Relaxed structures from a DFT study of interstitial H in Sb2S3 (Pnma)

They can include metastable forms and reference structures, such as a clean host or a free molecule. Learned potentials proposed many of the starting structures, and made any amorphous part.

A periodic cell (HS36Sb24, charge +1), relaxed in r2SCAN+rVV10 with forces of up to 0.11 eV/Å left:
61
Lattice="0 0 -11.2231 0 -11.4668 0 -11.522 0 0" pbc="T T T"
Sb -0.005 -10.276 -11.181
Sb -9.578 -6.881 -10.51
Sb -1.931 -6.884 -10.511
Sb -5.752 -6.844 -10.348
S -9.616 -1.431 -10.198
S -5.783 -1.428 -10.183
S -1.948 -1.433 -10.197
S -5.768 -9.173 -9.517
S -9.593 -9.137 -9.486
S -1.922 -9.136 -9.476
Sb -7.7 -2.54 -8.936
Sb -3.852 -2.542 -8.936
Sb -0.016 -2.522 -8.933
S -11.517 -6.193 -8.763
S -7.668 -6.25 -8.689
S -3.845 -6.252 -8.687
Sb -11.492 -8.229 -7.363
S -7.69 -0.531 -7.388
S -3.849 -0.532 -7.39
S -0.009 -0.517 -7.41
Sb -7.671 -8.289 -7.126
Sb -3.812 -8.298 -7.131
S -9.607 -3.46 -6.639
S -5.757 -3.452 -6.623
S -1.912 -3.463 -6.643
S -9.61 -7.209 -5.939
S -5.737 -7.17 -5.899
S -1.864 -7.241 -5.928
Sb -9.585 -1.196 -5.682
Sb -1.949 -1.198 -5.684
Sb -5.766 -1.199 -5.617
Sb -11.513 -4.575 -4.855
Sb -7.664 -4.567 -4.877
Sb -3.838 -4.571 -4.875
S -7.694 -9.993 -4.528
S -3.874 -10.002 -4.53
S -0.039 -10.038 -4.493
S -7.686 -2.298 -3.895
S -3.84 -2.301 -3.896
S -0.002 -2.322 -3.859
H -11.507 -11.088 -3.634
Sb -5.78 -8.901 -3.302
Sb -9.499 -8.859 -3.133
Sb -2.06 -8.872 -3.14
S -9.583 -5.222 -3.115
S -5.753 -5.206 -3.122
S -1.921 -5.223 -3.114
S -9.611 -10.943 -1.754
S -5.764 -10.945 -1.764
S -1.927 -10.946 -1.744
Sb -9.586 -3.202 -1.599
Sb -5.745 -3.201 -1.59
Sb -1.903 -3.203 -1.601
S -7.717 -8.049 -1.061
S -3.817 -8.049 -1.04
S -0.003 -8.016 -0.995
S -11.502 -4.294 -0.33
S -7.655 -4.296 -0.317
S -3.827 -4.296 -0.317
Sb -7.65 -10.307 -0.009
Sb -3.881 -10.306 0

A periodic cell (HS36Sb24, charge -1), relaxed in r2SCAN+rVV10 with forces of up to 0.19 eV/Å left:
61
Lattice="0 0 -11.2231 0 -11.4668 0 -11.522 0 0" pbc="T T T"
Sb -7.765 -10.343 -11.214
Sb -0.039 -10.29 -11.191
Sb -9.542 -6.936 -10.465
Sb -5.734 -6.922 -10.447
Sb -1.88 -6.892 -10.37
S -9.44 -1.383 -10.346
S -5.787 -1.384 -10.241
S -1.953 -1.442 -10.146
S -9.576 -9.208 -9.47
S -5.739 -9.168 -9.432
S -1.903 -9.179 -9.428
H -1.828 -4.282 -9.437
Sb -0.417 -3.228 -9.24
Sb -7.724 -2.513 -9.082
Sb -3.909 -2.513 -9.007
S -11.456 -6.321 -8.669
S -7.666 -6.252 -8.692
S -3.814 -6.258 -8.669
S -11.501 -0.518 -7.365
S -7.683 -0.535 -7.405
S -3.883 -0.509 -7.426
Sb -7.645 -8.27 -7.163
Sb -3.814 -8.299 -7.168
Sb -11.487 -8.352 -7.072
S -9.576 -3.455 -6.56
S -5.743 -3.469 -6.558
S -1.939 -3.415 -6.617
S -9.558 -7.173 -5.887
S -5.722 -7.174 -5.913
S -1.874 -7.187 -5.902
Sb -1.828 -1.104 -5.766
Sb -5.811 -1.173 -5.696
Sb -9.699 -1.127 -5.715
Sb -3.87 -4.554 -4.854
Sb -11.48 -4.51 -4.867
Sb -7.746 -4.522 -4.853
S -11.519 -9.957 -4.505
S -7.691 -9.999 -4.522
S -3.847 -10.011 -4.536
S -0.022 -2.236 -3.897
S -7.641 -2.297 -3.814
S -3.832 -2.348 -3.751
Sb -5.765 -8.921 -3.26
Sb -9.58 -8.857 -3.239
Sb -1.95 -8.902 -3.249
S -5.746 -5.251 -3.093
S -1.88 -5.212 -3.092
S -9.628 -5.143 -3.08
S -5.744 -10.952 -1.766
S -9.608 -10.912 -1.758
S -1.924 -10.939 -1.746
Sb -5.749 -3.188 -1.693
Sb -2.004 -3.154 -1.721
Sb -9.509 -3.059 -1.506
S -11.514 -8.035 -0.974
S -7.655 -8.023 -0.98
S -3.837 -8.018 -0.963
S -11.466 -4.287 -0.353
S -7.67 -4.308 -0.33
S -3.827 -4.254 -0.341
Sb -3.901 -10.288 0.001

A periodic cell (HS36Sb24, charge +1), relaxed in r2SCAN+rVV10 with forces of up to 0.18 eV/Å left:
61
Lattice="0 0 -11.2231 0 -11.4668 0 -11.522 0 0" pbc="T T T"
Sb -3.886 -10.299 -11.215
Sb -0.006 -10.271 -11.152
Sb -9.565 -6.866 -10.542
Sb -1.946 -6.867 -10.531
Sb -5.756 -6.811 -10.33
S -9.613 -1.406 -10.177
S -5.78 -1.417 -10.173
S -1.945 -1.409 -10.176
S -9.603 -9.104 -9.47
S -5.769 -9.144 -9.515
S -1.914 -9.103 -9.46
Sb -7.697 -2.515 -8.909
Sb -3.853 -2.52 -8.91
Sb -0.014 -2.481 -8.906
S -11.516 -6.139 -8.802
S -7.665 -6.235 -8.689
S -3.852 -6.234 -8.687
Sb -11.493 -8.154 -7.42
S -7.687 -0.512 -7.37
S -3.849 -0.516 -7.372
S -0.004 -0.48 -7.37
Sb -7.675 -8.276 -7.118
Sb -3.805 -8.277 -7.118
S -1.914 -3.452 -6.626
S -9.598 -3.449 -6.62
S -5.757 -3.439 -6.611
S -9.61 -7.189 -5.951
S -5.741 -7.159 -5.89
S -1.869 -7.203 -5.946
Sb -9.593 -1.189 -5.64
Sb -5.765 -1.178 -5.623
Sb -1.937 -1.193 -5.643
H -0.079 -9.474 -5.446
Sb -11.509 -4.574 -4.86
Sb -7.664 -4.561 -4.862
Sb -3.835 -4.564 -4.859
S -7.703 -9.989 -4.525
S -3.868 -9.988 -4.518
S -0.032 -10.221 -4.321
S -7.679 -2.294 -3.874
S -3.841 -2.295 -3.877
S 0 -2.314 -3.874
Sb -5.787 -8.888 -3.311
Sb -9.522 -8.873 -3.132
Sb -2.046 -8.881 -3.117
S -9.586 -5.216 -3.106
S -5.75 -5.201 -3.105
S -1.915 -5.216 -3.105
S -5.768 -10.928 -1.752
S -9.621 -10.94 -1.731
S -1.921 -10.943 -1.716
Sb -9.58 -3.19 -1.603
Sb -5.744 -3.187 -1.591
Sb -1.904 -3.192 -1.602
S -3.805 -8.05 -1.058
S -7.733 -8.046 -1.075
S -0.002 -8.015 -0.99
S -11.499 -4.268 -0.32
S -7.659 -4.273 -0.312
S -3.82 -4.274 -0.312
Sb -7.659 -10.296 -0.006

A periodic cell (HS36Sb24, charge +1), relaxed in r2SCAN+rVV10 with forces of up to 0.12 eV/Å left:
61
Lattice="0 0 -11.2231 0 -11.4668 0 -11.522 0 0" pbc="T T T"
H -9.774 -2.122 -10.978
Sb -9.586 -6.908 -10.493
Sb -5.743 -6.92 -10.502
Sb -1.907 -6.912 -10.495
S -5.78 -1.496 -10.143
S -1.949 -1.485 -10.128
S -9.638 -1.283 -9.921
S -9.597 -9.164 -9.497
S -5.75 -9.178 -9.497
S -1.916 -9.174 -9.498
Sb -3.859 -2.604 -8.934
S -3.828 -6.252 -8.743
S -11.514 -6.244 -8.74
S -7.667 -6.249 -8.742
Sb -7.599 -2.616 -8.74
Sb -0.14 -2.598 -8.689
S -3.852 -0.561 -7.375
S -7.703 -0.545 -7.358
S -0.016 -0.53 -7.32
Sb -11.501 -8.267 -7.222
Sb -7.656 -8.272 -7.223
Sb -3.815 -8.264 -7.222
S -5.802 -3.438 -6.678
S -1.887 -3.425 -6.66
S -9.605 -3.464 -6.612
S -9.576 -7.194 -5.943
S -5.738 -7.187 -5.939
S -1.893 -7.186 -5.935
Sb -9.607 -1.206 -5.559
Sb -5.734 -1.179 -5.635
Sb -1.979 -1.17 -5.604
Sb -7.635 -4.615 -4.936
Sb -0.021 -4.61 -4.92
Sb -3.831 -4.65 -4.729
S -7.697 -10.069 -4.596
S -3.857 -10.059 -4.589
S -0.02 -10.064 -4.59
S -11.517 -2.362 -3.87
S -7.68 -2.368 -3.882
S -3.853 -2.317 -3.919
Sb -9.616 -8.995 -3.321
Sb -5.779 -8.974 -3.322
Sb -1.933 -8.968 -3.317
S -9.588 -5.342 -3.201
S -5.737 -5.224 -3.094
S -1.921 -5.216 -3.088
S -9.6 -11.003 -1.776
S -5.76 -10.984 -1.784
S -1.921 -10.98 -1.783
Sb -9.559 -3.316 -1.841
Sb -5.745 -3.184 -1.515
Sb -1.88 -3.173 -1.521
S -11.514 -8.032 -1.048
S -7.677 -8.035 -1.042
S -3.837 -8.047 -1.034
S -11.469 -4.263 -0.355
S -7.676 -4.29 -0.359
S -3.81 -4.311 -0.293
Sb -7.667 -10.29 -0.049
Sb -3.839 -10.301 -0.027
Sb -0.013 -10.282 -0.047

A periodic cell (HS36Sb24, charge +1), relaxed in r2SCAN+rVV10 with forces of up to 0.54 eV/Å left:
61
Lattice="0 0 -11.2231 0 -11.4668 0 -11.522 0 0" pbc="T T T"
Sb -9.64 -6.889 -10.499
Sb -5.765 -6.919 -10.546
Sb -1.892 -6.888 -10.494
S -9.633 -1.433 -10.173
S -5.79 -1.444 -10.158
S -1.942 -1.438 -10.162
S -5.768 -9.185 -9.52
S -1.946 -9.153 -9.467
S -9.579 -9.148 -9.452
Sb -7.709 -2.532 -8.898
Sb -3.868 -2.537 -8.881
Sb -0.025 -2.526 -8.893
S -3.852 -6.262 -8.755
S -7.671 -6.248 -8.752
S -0.006 -6.262 -8.736
Sb -7.791 -8.328 -7.379
Sb -3.715 -8.342 -7.373
S -7.703 -0.522 -7.365
S -3.85 -0.52 -7.364
S -0.006 -0.528 -7.357
Sb -11.514 -8.306 -7.201
H -5.749 -6.033 -6.74
S -9.6 -3.448 -6.577
S -5.766 -3.442 -6.627
S -1.922 -3.437 -6.591
S -9.594 -7.205 -5.978
S -5.725 -7.196 -5.999
S -1.902 -7.21 -5.978
Sb -9.615 -1.172 -5.602
Sb -5.77 -1.182 -5.633
Sb -1.921 -1.172 -5.603
Sb -0.014 -4.551 -4.867
Sb -7.732 -4.55 -4.803
Sb -3.82 -4.553 -4.776
S -7.68 -10 -4.564
S -3.906 -9.98 -4.572
S -0.033 -10.03 -4.61
S -0.012 -2.297 -3.86
S -7.686 -2.294 -3.838
S -3.85 -2.282 -3.838
Sb -9.618 -8.914 -3.384
Sb -1.96 -8.908 -3.379
Sb -5.793 -8.983 -3.143
S -9.61 -5.215 -3.09
S -5.749 -5.232 -3.063
S -1.915 -5.216 -3.081
S -1.92 -10.95 -1.822
S -9.626 -10.949 -1.822
S -5.777 -11.02 -1.739
Sb -9.589 -3.195 -1.556
Sb -5.748 -3.217 -1.555
Sb -1.911 -3.198 -1.542
S -7.702 -8.062 -1.024
S -3.846 -8.068 -1.032
S -0.002 -8.021 -0.994
S -11.503 -4.306 -0.295
S -7.673 -4.301 -0.29
S -3.815 -4.301 -0.279
Sb -0.019 -10.35 -0.157
Sb -7.718 -10.321 -0.003
Sb -3.843 -10.32 -0.005

A periodic cell (HS36Sb24, charge +1), relaxed in r2SCAN+rVV10 with forces of up to 0.12 eV/Å left:
61
Lattice="0 0 -11.2231 0 -11.4668 0 -11.522 0 0" pbc="T T T"
H -9.633 -1.948 -11.059
Sb -9.564 -6.865 -10.494
Sb -5.72 -6.88 -10.502
Sb -1.887 -6.874 -10.496
S -5.762 -1.46 -10.14
S -1.93 -1.453 -10.133
S -9.612 -1.213 -9.917
S -9.572 -9.119 -9.493
S -5.733 -9.138 -9.492
S -1.894 -9.135 -9.493
Sb -3.842 -2.573 -8.941
S -11.495 -6.207 -8.737
S -7.646 -6.207 -8.737
S -3.81 -6.217 -8.739
Sb -7.577 -2.57 -8.734
Sb -0.11 -2.569 -8.734
S -3.838 -0.536 -7.375
S -11.509 -0.511 -7.334
S -7.683 -0.509 -7.338
Sb -11.478 -8.234 -7.228
Sb -7.635 -8.233 -7.229
Sb -3.799 -8.234 -7.226
S -5.792 -3.407 -6.679
S -1.864 -3.406 -6.675
S -9.583 -3.439 -6.605
S -9.556 -7.166 -5.938
S -5.715 -7.161 -5.934
S -1.873 -7.166 -5.932
Sb -9.606 -1.18 -5.55
Sb -1.966 -1.151 -5.626
Sb -5.727 -1.149 -5.623
Sb -7.625 -4.585 -4.945
Sb -0.001 -4.59 -4.93
Sb -3.816 -4.624 -4.745
S -11.52 -10.043 -4.588
S -7.675 -10.04 -4.588
S -3.838 -10.038 -4.586
S -11.502 -2.346 -3.871
S -7.665 -2.344 -3.88
S -3.829 -2.295 -3.922
Sb -9.596 -8.966 -3.317
Sb -5.758 -8.942 -3.32
Sb -1.913 -8.942 -3.33
S -9.575 -5.32 -3.2
S -5.716 -5.202 -3.099
S -1.91 -5.197 -3.097
S -9.581 -10.968 -1.768
S -5.74 -10.95 -1.777
S -1.901 -10.944 -1.775
Sb -9.563 -3.301 -1.827
Sb -5.74 -3.166 -1.535
Sb -1.877 -3.155 -1.542
S -11.495 -7.993 -1.039
S -7.659 -7.998 -1.04
S -3.817 -8.009 -1.029
S -7.665 -4.264 -0.359
S -11.466 -4.238 -0.355
S -3.8 -4.28 -0.298
Sb -7.652 -10.251 -0.041
Sb -3.824 -10.266 -0.029
Sb 0 -10.244 -0.04

A periodic cell (HS72Sb48, charge +1), relaxed in r2SCAN+rVV10 with forces of up to 0.31 eV/Å left:
121
Lattice="0 11.4668 -11.2231 0 -11.4668 -11.2231 -11.522 0 -11.2231" pbc="T T T"
S -11.52 -0.5 -29.844
Sb -11.519 3.257 -29.809
Sb -9.57 -1.164 -28.116
S -7.632 1.498 -26.943
S -7.676 -2.287 -26.316
S -9.596 -5.215 -25.543
Sb -9.462 2.614 -25.536
S -9.596 6.247 -25.548
S -9.597 0.519 -24.19
S -5.715 0.53 -24.207
Sb -9.598 -3.188 -24.037
Sb -5.76 -3.195 -24.022
S -7.693 3.404 -23.509
S -11.521 -8.002 -23.424
S -7.671 -4.287 -22.752
S -7.683 7.185 -22.748
Sb -3.829 1.168 -22.473
Sb -7.63 1.169 -22.429
Sb -9.586 -6.889 -21.729
Sb -9.599 4.575 -21.653
Sb -5.713 4.598 -21.606
S -9.595 -1.431 -21.398
S -5.762 -1.426 -21.39
S -1.921 -1.435 -21.403
S -9.598 10.032 -21.402
S -9.61 -9.129 -20.679
S -9.587 2.294 -20.7
S -5.782 2.294 -20.713
S -1.911 2.338 -20.68
Sb -11.519 -2.522 -20.141
Sb -7.681 -2.531 -20.128
Sb -3.839 -2.527 -20.14
Sb -11.52 8.943 -20.128
Sb -7.678 8.939 -20.139
S -7.66 -6.258 -19.907
S -3.836 -6.241 -19.905
S -11.518 5.208 -19.929
S -7.681 5.226 -19.905
S -3.86 5.206 -19.908
S -11.52 -0.513 -18.608
S -7.685 -0.517 -18.6
S -3.839 -0.503 -18.605
S -7.679 10.963 -18.604
Sb -11.519 3.175 -18.386
Sb -7.68 3.191 -18.39
Sb -7.69 -8.29 -18.338
Sb -3.829 3.176 -18.337
S -9.607 -3.448 -17.846
S -5.763 -3.434 -17.837
S -1.918 -3.432 -17.847
S -9.604 8.035 -17.846
S -5.759 8.032 -17.837
S -9.616 -7.209 -17.148
S -5.746 -7.172 -17.12
S -1.907 -7.173 -17.143
S -9.609 4.292 -17.143
S -5.773 4.294 -17.119
S -1.905 4.258 -17.149
Sb -9.605 -1.183 -16.858
Sb -1.948 -1.165 -16.893
Sb -5.78 -1.177 -16.836
Sb -5.737 10.289 -16.837
Sb -7.687 -4.567 -16.086
Sb -3.852 -4.553 -16.075
Sb -0.002 -4.553 -16.058
Sb -7.673 6.914 -16.075
Sb -3.837 6.9 -16.086
S -3.804 -10.031 -15.787
S -11.52 1.44 -15.784
S -7.715 1.435 -15.785
S -3.89 1.496 -15.719
S -0.004 1.452 -15.701
S -11.521 -2.309 -15.094
S -7.682 -2.297 -15.099
S -3.844 -2.286 -15.094
S 0.001 -2.302 -15.051
S -3.837 9.17 -15.098
H -0.004 0.383 -14.849
Sb -5.697 -8.899 -14.513
Sb -1.906 -8.917 -14.524
Sb -9.614 2.549 -14.523
Sb -5.826 2.567 -14.512
S -5.764 -5.208 -14.326
S -1.927 -5.214 -14.319
Sb -2.059 2.614 -14.316
S -1.926 6.246 -14.326
S -5.759 6.258 -14.326
S -1.904 -10.93 -12.982
S -9.617 0.536 -12.981
S -5.806 0.532 -12.98
S -1.928 0.521 -12.964
Sb -9.605 -3.2 -12.8
Sb -5.762 -3.194 -12.798
Sb -1.926 -3.188 -12.812
Sb -1.918 8.266 -12.802
S -3.828 3.407 -12.278
S -3.815 -8.009 -12.194
S 0.001 3.437 -12.208
S -7.704 3.459 -12.192
S -3.85 -4.287 -11.527
S 0.001 -4.269 -11.545
S -3.837 7.184 -11.526
S 0.001 7.17 -11.532
Sb -0.001 -10.279 -11.212
Sb -7.696 1.169 -11.249
Sb -3.894 1.171 -11.201
Sb -0.002 1.182 -11.179
Sb -1.929 -6.89 -10.51
Sb -5.803 4.598 -10.383
Sb -1.92 4.575 -10.43
S -5.758 -1.426 -10.166
S -1.925 -1.432 -10.174
S -5.74 2.295 -9.487
S -1.932 2.294 -9.476
Sb -3.837 -2.531 -8.904
S 0.001 -6.171 -8.738
S -3.833 -0.516 -7.377
Sb -3.835 3.191 -7.164
S -1.915 -3.447 -6.622
Sb -1.911 -1.182 -5.634
Sb 0 -4.571 -4.86

A periodic cell (HS72Sb48, charge -1), relaxed in r2SCAN+rVV10:
121
Lattice="0 11.4668 -11.2231 0 -11.4668 -11.2231 -11.522 0 -11.2231" pbc="T T T"
S -11.514 -0.506 -29.827
Sb -11.503 3.157 -29.61
Sb -9.564 -1.147 -28.083
Sb -11.484 -4.552 -27.256
S -11.502 1.48 -27.031
S -7.662 1.476 -27.028
S -7.646 -2.265 -26.329
Sb -9.573 2.591 -25.767
S -9.631 6.269 -25.604
S -9.595 -5.153 -25.53
S -5.737 0.528 -24.259
S -9.591 0.557 -24.263
Sb -5.683 -3.176 -24.108
Sb -9.495 -3.011 -23.909
S -11.501 -8.01 -23.483
S -11.515 3.433 -23.473
S -7.668 3.453 -23.485
S -11.482 -4.258 -22.85
S -7.63 -4.293 -22.803
S -11.519 7.176 -22.786
S -7.717 7.179 -22.795
Sb -11.514 -10.279 -22.506
Sb -7.713 1.145 -22.505
Sb -3.852 1.195 -22.484
Sb -9.552 -6.911 -21.736
Sb -9.574 4.564 -21.728
Sb -5.759 4.562 -21.732
S -9.395 -1.42 -21.621
S -5.676 -1.414 -21.462
S -1.901 -1.416 -21.405
S -9.621 10.053 -21.406
S -9.566 -9.173 -20.741
S -9.596 2.285 -20.743
S -5.747 2.311 -20.72
S -1.907 2.313 -20.72
Sb -7.659 -2.531 -20.341
Sb -3.812 -2.513 -20.15
Sb -7.702 8.967 -20.145
S -11.465 -6.299 -19.962
S -7.649 -6.246 -19.963
S -11.5 5.201 -19.955
S -7.679 5.214 -19.967
S -3.833 5.221 -19.957
S -3.809 -6.255 -19.95
S -11.488 -0.512 -18.663
S -7.68 -0.527 -18.694
S -3.862 -0.506 -18.626
S -7.676 10.97 -18.608
Sb -3.836 3.18 -18.468
Sb -7.655 -8.267 -18.448
Sb -11.508 3.175 -18.412
Sb -7.666 3.194 -18.437
S -1.929 -3.424 -17.858
S -5.755 8.044 -17.861
S -9.579 -3.453 -17.845
S -5.739 -3.455 -17.834
S -9.597 8.053 -17.833
S -9.577 -7.167 -17.18
S -5.735 -7.171 -17.178
S -1.905 -7.167 -17.165
S -9.583 4.296 -17.171
S -5.749 4.295 -17.19
S -1.904 4.288 -17.194
Sb -9.688 -1.117 -17.002
Sb -5.853 -1.166 -16.931
Sb -1.911 -1.173 -16.876
Sb -5.686 10.29 -16.862
Sb -7.745 -4.527 -16.154
Sb -3.9 -4.564 -16.104
Sb -3.837 6.93 -16.117
Sb -7.71 6.916 -16.049
S -3.82 -9.995 -15.803
S -11.504 1.493 -15.775
S -7.668 1.459 -15.807
S -3.829 1.456 -15.816
S -11.521 -2.256 -15.153
S -7.666 -2.308 -15.093
S -0.017 -2.264 -15.1
S -3.854 9.163 -15.085
S -3.824 -2.32 -15.048
Sb -5.747 2.56 -14.566
Sb -5.739 -8.906 -14.532
Sb -1.909 -8.896 -14.523
Sb -9.58 2.585 -14.528
Sb -1.921 2.56 -14.542
S -5.758 -5.244 -14.351
S -5.752 6.242 -14.351
S -1.915 6.258 -14.377
S -1.906 -5.217 -14.321
S -1.914 -10.923 -13.015
Sb -2.038 -3.135 -12.959
S -9.587 0.544 -13.022
S -5.746 0.535 -13.041
S -1.914 0.528 -13.036
Sb -9.612 -3.197 -12.859
Sb -5.833 -3.199 -12.909
Sb -1.898 8.26 -12.869
S -3.823 3.45 -12.26
S -7.65 3.454 -12.255
S -3.832 -8 -12.241
S -3.881 -4.231 -11.589
S -3.805 7.183 -11.578
Sb -7.674 1.185 -11.271
Sb -3.85 1.183 -11.296
Sb -0.008 1.175 -11.242
Sb -1.919 -6.878 -10.461
Sb -5.713 4.571 -10.476
Sb -1.877 4.568 -10.477
S -5.836 -1.384 -10.218
S -1.963 -1.418 -10.196
H -1.851 -4.254 -9.476
S -5.734 2.3 -9.507
S -1.896 2.289 -9.508
Sb -0.443 -3.21 -9.292
Sb -3.905 -2.503 -9.026
Sb -0.006 8.943 -8.913
S -3.834 -0.485 -7.457
Sb -3.816 3.186 -7.192
S -1.924 -3.396 -6.652
Sb -1.806 -1.065 -5.811
Sb 0.001 -4.498 -4.957

A periodic cell (HS72Sb48, charge +1), relaxed in r2SCAN+rVV10:
121
Lattice="0 11.4668 -11.2231 0 -11.4668 -11.2231 -11.522 0 -11.2231" pbc="T T T"
Sb -11.459 3.162 -29.657
Sb -9.627 -1.188 -28.106
S -11.504 1.434 -27.063
S -7.671 1.435 -27.024
S -7.688 -2.312 -26.339
Sb -9.605 2.538 -25.787
S -9.61 -5.241 -25.582
S -9.603 6.25 -25.578
S -9.602 0.507 -24.265
S -5.77 0.538 -24.225
Sb -5.776 -3.218 -24.061
Sb -9.615 -3.218 -24.048
S -7.708 3.444 -23.45
S -11.501 3.434 -23.443
S -7.693 -4.306 -22.781
S -7.698 7.162 -22.775
Sb -11.483 -10.337 -22.567
Sb -7.692 1.158 -22.51
Sb -3.852 1.166 -22.503
Sb -9.594 -6.903 -21.697
Sb -9.666 4.562 -21.734
Sb -5.774 4.563 -21.745
S -9.608 -1.452 -21.431
S -1.933 -1.452 -21.429
S -5.771 -1.432 -21.421
S -9.622 10.017 -21.424
S -9.571 -9.196 -20.761
S -5.771 2.304 -20.722
S -9.599 2.335 -20.637
S -1.941 2.339 -20.645
Sb -7.685 -2.532 -20.16
Sb -3.852 -2.533 -20.158
Sb -7.689 8.918 -20.137
S -11.469 -6.265 -19.962
S -7.661 -6.276 -19.974
S -3.875 -6.283 -19.976
S -7.699 5.223 -19.964
S -3.848 5.227 -19.964
S -7.699 -0.515 -18.629
S -3.843 -0.515 -18.629
S -0.015 -0.531 -18.629
Sb -7.832 3.116 -18.636
Sb -3.711 3.122 -18.631
S -7.703 10.947 -18.636
Sb -7.67 -8.28 -18.424
H -5.77 5.33 -18.102
S -9.605 -3.442 -17.855
S -5.77 -3.421 -17.859
S -1.936 -3.442 -17.854
S -9.617 8.013 -17.865
S -5.771 8.03 -17.913
S -9.562 -7.17 -17.161
S -5.768 -7.169 -17.16
S -1.977 -7.173 -17.159
S -9.674 4.224 -17.226
S -1.867 4.228 -17.224
S -5.769 4.289 -17.242
Sb -9.602 -1.17 -16.87
Sb -5.769 -1.161 -16.869
Sb -1.937 -1.171 -16.869
Sb -5.769 10.279 -16.905
Sb -11.508 -4.56 -16.127
Sb -7.686 -4.554 -16.093
Sb -3.86 -4.553 -16.094
Sb -0.034 -4.563 -16.125
Sb -7.725 6.89 -16.071
Sb -3.82 6.887 -16.069
S -3.869 -10.032 -15.795
S -7.695 1.464 -15.793
S -3.85 1.464 -15.8
S -7.684 -2.285 -15.111
S -3.858 -2.285 -15.109
S -0.012 -2.308 -15.121
S -3.857 9.154 -15.117
Sb -5.774 -8.901 -14.56
Sb -1.94 -8.927 -14.556
Sb -9.613 2.554 -14.618
Sb -1.933 2.554 -14.626
S -1.938 -5.22 -14.356
Sb -5.774 2.47 -14.364
S -1.93 6.23 -14.358
S -5.771 -5.22 -14.341
S -5.77 6.225 -14.343
S -1.895 0.519 -13.051
S -1.937 -10.955 -13.033
S -5.769 0.425 -13.003
S -9.647 0.524 -13.04
Sb -9.613 -3.205 -12.823
Sb -5.776 -3.21 -12.81
Sb -1.938 -3.209 -12.823
Sb -1.939 8.252 -12.822
S -7.678 3.381 -12.287
S -3.864 3.379 -12.287
S -3.838 -8.019 -12.228
S -0.039 -8.024 -12.217
S -3.849 -4.306 -11.552
S -0.012 -4.315 -11.568
S -3.854 7.161 -11.558
S -0.012 7.153 -11.57
Sb -0.066 1.118 -11.356
Sb -7.703 1.147 -11.221
Sb -3.848 1.143 -11.225
Sb -1.876 -6.897 -10.511
Sb -5.765 4.538 -10.532
Sb -1.942 4.554 -10.477
S -5.768 -1.464 -10.186
S -1.915 -1.45 -10.203
S -5.768 2.254 -9.548
S -1.965 2.263 -9.541
Sb -3.843 -2.547 -8.915
Sb -0.002 -2.541 -8.935
Sb -0.011 8.924 -8.938
S -0.074 5.196 -8.74
S -3.841 -0.52 -7.412
S -0.007 -0.528 -7.406
Sb -3.864 3.182 -7.198
Sb -0.079 3.157 -7.212
S -1.922 -3.454 -6.641
Sb -1.911 -1.188 -5.658
S -0.038 1.431 -4.609
S -0.01 -2.306 -3.898

A periodic cell (HS36Sb24, charge -1), relaxed in r2SCAN+rVV10 with forces of up to 0.14 eV/Å left:
61
Lattice="0 0 -11.2231 0 -11.4668 0 -11.522 0 0" pbc="T T T"
Sb -7.705 -10.214 -11.207
Sb -9.572 -6.802 -10.363
Sb -5.769 -6.772 -10.361
Sb -2.026 -6.825 -10.368
S -9.662 -1.403 -10.199
S -5.808 -1.408 -10.199
S -1.97 -1.403 -10.2
S -1.892 -9.162 -9.593
S -9.636 -9.147 -9.577
S -5.815 -9.13 -9.634
Sb -7.738 -2.591 -9.021
Sb -3.888 -2.564 -8.987
Sb -0.049 -2.527 -8.956
S -7.743 -6.158 -8.767
S -3.873 -6.292 -8.737
S -0.037 -6.188 -8.701
S -7.735 -0.565 -7.419
S -3.863 -0.555 -7.421
S -0.047 -0.519 -7.404
H -9.016 -6.763 -7.094
Sb -0.074 -8.19 -7.019
Sb -7.057 -9.074 -6.825
Sb -4.156 -8.78 -6.744
S -5.793 -3.452 -6.663
S -9.631 -3.426 -6.655
S -1.959 -3.443 -6.629
S -5.748 -7.106 -5.892
S -9.641 -7.047 -5.909
S -1.801 -7.055 -5.76
Sb -5.801 -1.17 -5.707
Sb -9.687 -1.175 -5.645
Sb -1.947 -1.171 -5.635
Sb -0.102 -4.59 -4.907
Sb -7.751 -4.537 -4.865
Sb -3.902 -4.539 -4.898
S -0.031 -9.934 -4.601
S -7.611 -10.056 -4.515
S -3.905 -10.028 -4.522
S -7.727 -2.268 -3.905
S -3.875 -2.266 -3.909
S -0.04 -2.254 -3.912
Sb -1.886 -8.805 -3.27
Sb -9.681 -8.886 -3.129
Sb -5.801 -8.839 -3.101
S -9.629 -5.167 -3.11
S -5.797 -5.132 -3.108
S -1.961 -5.138 -3.113
S -1.971 -10.921 -1.851
S -9.605 -10.969 -1.849
S -5.762 -10.93 -1.78
Sb -9.641 -3.117 -1.647
Sb -5.77 -3.082 -1.641
Sb -1.923 -3.096 -1.63
S -0.001 -8.062 -1.229
S -7.735 -8.028 -1.146
S -3.86 -7.987 -1.082
S -7.695 -4.173 -0.371
S -3.845 -4.195 -0.371
S -0.014 -4.224 -0.359
Sb -3.807 -10.243 -0.067
Sb -0.026 -10.229 -0.03
